crystal  symmetry  case  theory  remark  result  lab value
AuBiSbCl  R3m, No. 160  at 1 GPa  PET-OMat-S (machine-learned potential)  -  volume per atom 33.0 A^3/atom  -
L10 PtFe  -  -  PW91  -  density of states within about 0.4 eV of the Fermi energy 1.066 states/eV per atom; largest single-site spin moment (m_max) 3.047 Bohr magnetons  ordered moment 2.8 μB (for Fe, by neutron diffraction, on a bulk sample)
Cs₂RbF₃  I4/mmm, No. 139  -  PBE  -  electron effective mass 0.45 m_0  -
CdMgTe₂  P3m1, No. 156  -  PBEsol  -  volume per atom 33.6 A^3/atom  -
H₂CdTiO₄  Pm, No. 6  -  PBE+U  -  harmonic mean of the directional hole effective masses 1.138 m_0  -
Cs₂AuInCl₆  Pmn2₁, No. 31  -  MACE-MPA-0 (machine-learned potential)  -  min. optical phonon freq. at Γ (imag. as negative) -66.21 cm⁻¹  -
wurtzite SiGe  P63mc  +1.2% uniaxial strain along [11-20]  PBEsol  without LO-TO splitting  maximum zone-center phonon frequency (no LO-TO splitting) 405 cm⁻¹  Si0.5Ge0.5 (diamond-type random alloy, Fd-3m): highest zone-centre phonon 490 cm⁻¹ (film, 300 K, Raman scattering)
3C-SiC  F-43m  +1.5% biaxial strain in the (110) plane  PBE  -  volume per atom 10.8 A^3/atom  unstrained SiC (F-43m): volume 10.35 Å³/atom (diffraction)
Al₄PAs₃  Amm2, No. 38  -  r2SCAN+rVV10  -  bulk modulus B 81 GPa  -
SrCa2F6  I4/mmm  -1.5% uniaxial strain along [100]  PET-OMAD-S (machine-learned potential)  -  energy difference ΔE with respect to the unstrained lattice 0.943 meV atom⁻¹; axial stress under uniaxial loading (tensile positive) -1.447 GPa  -
GaAlAs₂  R3m, No. 160  -1.6% biaxial strain in the (0001) plane  MACE-MPA-0 (machine-learned potential)  -  volume per atom 23.0 A^3/atom  -
Li₄RhH₄  I4/m, No. 87  -  PBEsol  -  calculated electronic band gap 0.00 eV  -